Within rev-vdW-DF2, orthorhombic GeS (Pnma) is found to have a volume per atom of 21.0 Å3/atom. Measurements on it find a volume of 20.48 Å³/atom (diffraction). ordered Cd$_{0.5}$Zn$_{0.5}$Se$_{0.5}$S$_{0.5}$ (No. 160) was studied in Stillinger-Weber (force field), where its volume per atom equals 23.6 Å3/atom. Within PBE+D3(BJ), As$_{2}$O$_{3}$ (No. 43) is found to have a calculated E$_{g}$ (direct) of 3.414 eV. Measurements on As2O3 (monoclinic, P21/c) find a band gap of 4.0 eV. AlGaInAs$_{3}$ (No. 156) was studied in PBE, where its bulk modulus K equals 56 GPa. The (111) surface of fluorite-type CoSi2 (Fm-3m) (15.3 Å film) was studied in PBEsol, where its workfunction equals 5.16 eV. When CoSi2 (Fm-3m) is measured, the work function is 4.4 eV (approximate mid-value of reported values). Within rSCAN, the (001) surface of face-centered cubic Au (6.2 Å thick layer) (remark: doubtful: it includes the strain energy of another functional's geometry) is found to have a surface energy γ of 1.06 J m⁻². In the lab, Au (fcc, Fm-3m) shows a mean surface energy of 1.4 J/m². The (101) surface of C16 RhZr$_{2}$ (8.4 Å thick layer) was studied in r²SCAN, where its calculated E$_{gap}$ equals 0.00 eV. Experimentally, bulk RhZr2 (I4/mcm) has a band gap of 0 eV (a metal, no gap). Sb$_{6}$SeTe$_{8}$ (No. 8) was studied in r²SCAN+rVV10, where its calculated largest E$_{g}$ near the Fermi energy equals 0.338 eV and its calculated ε(lowest unoccupied) − ε(highest occupied) equals 0.338 eV. Within revPBE+D3, MgIn2Sn (Cmmm) (remark: doubtful) is found to have a density of states N(E) averaged over approximately E$_{F}$ ± 0.4 eV of 0.423 states/eV per atom. A two-dimensional structure of GaIn$_{2}$Te$_{4}$ (No. 156) (1L) was studied in PBE+rVV10L (remark: doubtful: it includes the strain energy of another functional's geometry), where its heat of formation equals -0.17 eV/atom. LaSr (No. 187) was studied in PET-MAD-S 1.6 (machine-learned potential), where its bulk modulus K equals 16 GPa. Within PBEsol, the (100) surface of NbTaO$_{5}$ (No. 31) (7.7 Å thick layer) is found to have an average nearest-neighbour interatomic distance of 1.859 Å, a slab thickness d between the centres of the outermost atoms of 6.311 Å and a shortest interatomic distance of 1.829 Å. Within r²SCAN+D3(BJ), ordered MoSe$_{0.5}$Te$_{1.5}$ (No. 6) is found to have a heat of formation of -0.36 eV/atom. The (110) surface of YScN2 (P4/mmm) (9.4 Å film) was studied in PBE, where its IP equals 3.09 eV. The (11$\bar{2}$0) surface of CuPt-ordered Al$_{0.5}$Ga$_{0.5}$As (4.0 Å thick layer) was studied in PET-OMAD-S (machine-learned potential), where its surface energy γ equals 0.62 J m⁻². Within LDA, a $\mathrm{v_{Y}}^{×}$ center (site 1 of 4) in Y$_{2}$GaN$_{3}$ (No. 156) (36 atoms/cell) (remark: doubtful) is found to have a cell spin magnetic moment of 0.000 Bohr magnetons and a largest atomic spin magnetic moment of 0.000 Bohr magnetons.